First-principles data

When a neutral lanthanum monovacancy (next to 2 Ge and 4 Se) in La₅GeSe₄ (space group I4/m) (30-atom cell) is calculated with LDA, the electronic density of states near the Fermi level (within about 0.4 eV) is 0.388 states/eV per atom.

When a (0 0 1) slab of TcUC₂ (space group Pnma) (11.0 Å film) is calculated with GGA-PBEsol, the electronic density of states near the Fermi level (within about 0.2 eV) is 1.381 states/eV per atom.

We ran r²SCAN on a (1 0 0) slab of AlV₈Ge₂ (space group C2/m) (10.8 Å film) and found that its surface energy γ is 2.2 J m⁻².

We ran HSE12 on a sheet of ordered BiSbS₁.₅Te₁.₅ and found that its conduction band minimum below the vacuum level is 4.8 eV.

When a neutral tungsten antisite on the tantalum site in AlW₆Ta (space group P4/mmm) (32-atom cell) is calculated with r²SCAN, the electronic density of states near the Fermi level (within about 0.4 eV) is 0.649 states/eV per atom.

We ran r²SCAN+rVV10 on a sheet of PtPd2Te3Se3 (space group R3) (4 layers) (remark: doubtful) and found that its work function is 4.6 eV.

When a (0001) slab of Ag₂Pt₃ (space group R-3m) (11.7 Å film) is calculated with TM, the theoretical Eg is 0.0 eV.

We ran WC on Pd substituting for Ru (site 1 of 4) in Ru4Rh3Co5 (space group P3m1) (25% Pd) and found that its electronic density of states near the Fermi level (within about 0.4 eV) is 1.288 states/eV per atom, its electron spin polarization in an energy window around EF is -2.71 %, its total spin magnetic moment of the cell is 7.684 Bohr magnetons and its maximum local spin moment is 1.756 Bohr magnetons.

We ran GGA-PBEsol on Ca2CoCu2O5 (space group Cmmm) (remark: doubtful: the cell and its end members may not have kept one structure) and found that its ΔE_mix vs. Cmmm Ca₂Cu₃O₅ and Cmmm Ca₂Co₃O₅ is 11.78 meV per atom.

We ran vdW-DF2 on a (0 1 0) slab of VCuO₃ (space group Cm) (11.0 Å film) and found that its conduction band minimum below the vacuum level is 5.2 eV.

When a (101) film of Sn₂Rh (about 11 Å thick, with Ga for the outermost Sn) is calculated with HSE, the theoretical Eg is 0.0 eV.

When ordered Sn₁.₂₅Ge₀.₂₅Si₁.₅C (space group Fmm2) is calculated with GGA-PBEsol, the volume per atom is 18 A^3/atom.

We ran HSE on I substituting for Te (site 5 of 6) in Cd2ZnTe3 (space group Pm) (1 in 12) and found that its theoretical max. energy gap near EF is 1.483 eV and its theoretical HOMO-LUMO energy gap ΔEHL is 0.000 eV.

When a neutral arsenic antisite on the selenium site in a sheet of Te₂As₂Se (60-atom cell) is calculated with r²SCAN, the z_max − z_min of the atomic positions is 6.588 angstrom, the mean outward relaxation of the nearest neighbours around the defect is -0.087 angstrom and the largest displacement magnitude among host-lattice atoms is 0.089 angstrom.

We ran PET-OMat-S (machine-learned potential) on In₃Pt₂La₃ (space group P-62m) and found that its lowest zone-centre optic mode frequency (negative when imaginary) is 49.47 cm⁻¹.

We ran HSE on the (311) surface of AuIn2 (space group Fm-3m) (11.8 Å film) (remark: doubtful: it includes the strain energy of another functional's geometry) and found that its surface energy γ is 0.8 J m⁻².

We ran r²SCAN on Ni₂VTiSiGe₃ (space group C2/m) and found that its formation enthalpy is -0.2 eV per atom.

When a (11-20) slab of La₃N₂S (space group P-3m1) (3.8 Å film) is calculated with HSE, the work function is 2.5 eV.

We ran mBEEF on a neutral yttrium antisite on the zinc site in Zn₆Hf₂Y (space group P6/mmm) (27-atom cell, from the pure elements) (remark: doubtful: it includes the strain energy of another functional's geometry) and found that its formation energy E_f is 2.6 eV.

We ran GGA-PBEsol on a (10-10) film of Al₆PdLa₂ (about 10 Å thick (on the ordered crystal's own axes), with In for the outermost Al) and found that its avg. NN distance rNN is 2.701 angstrom, its z_max − z_min of the atomic positions is 9.184 angstrom and its distance from a substituted site to the nearest host atom in the film is 2.794 angstrom.

When rutile molybdenum dioxide (space group P4₂/mnm) is calculated with PET-OMat-S (machine-learned potential), the volume per atom is 12 A^3/atom. Experimentally, it has a volume of 11.02 Å³/atom (diffraction).

When a sheet of α-ZrI2 (space group P21/m) (4 layers) is calculated with LDA, the ionisation energy is 4.1 eV.

We ran PBEsol+D3(BJ) on a neutral Si vacancy in ZnSiO3 (space group R32) (40-atom cell, from the pure elements) (remark: doubtful: it includes the strain energy of another functional's geometry) and found that its formation energy E_f is 12.1 eV.

We ran HSE on a (0 0 1) slab of InAg₂Au₃ (space group P2/m) (6.4 Å film) (remark: doubtful: the k-mesh, or the interpolation on it, may be too coarse) and found that its work function is 4.4 eV.

We ran HSE on AlIrTa (space group P-62m) and found that its theoretical Eg is 0.0 eV.

We ran SOGGA11 on a neutral Ge vacancy in YRhGe (space group Pnma) (24-atom cell) and found that its electronic density of states near the Fermi level (within about 0.4 eV) is 0.570 states/eV per atom.

We ran r²SCAN on Si substituting for Ge (next to 3 Pd) in La2PdCuGe2 (space group P-6m2) (25% Si) and found that its electronic density of states near the Fermi level (within about 0.4 eV) is 0.552 states/eV per atom.

We ran GGA-PBEsol on Cl substituting for Se (site 3 of 3) in In6GaTe4Se3 (space group Cm) (1 in 9) and found that its electronic density of states near the Fermi level (within about 0.4 eV) is 0.430 states/eV per atom.

When a (1 0 0) slab of Ni₂LaSbN (space group Cmcm) (7.5 Å film) is calculated with HSE, the theoretical Eg is 0.0 eV.

When Lu₄Ca₃O₉ (space group R3) is calculated with HSE, the lattice parameter a is 5.717 angstrom and the lattice constant c is 24.58 angstrom.

When a neutral O interstitial in Ag7Cu (space group I4/mmm) (32-atom cell) is calculated with HISS, the electronic density of states near the Fermi level (within about 0.4 eV) is 0.218 states/eV per atom.

When a neutral Si vacancy (site 1 of 2) in Sn3Ge3Si (space group P1) (42-atom cell) is calculated with GGA-PBEsol, the mean outward relaxation of the nearest neighbours around the defect is -0.499 angstrom and the largest displacement magnitude among host-lattice atoms is 1.936 angstrom.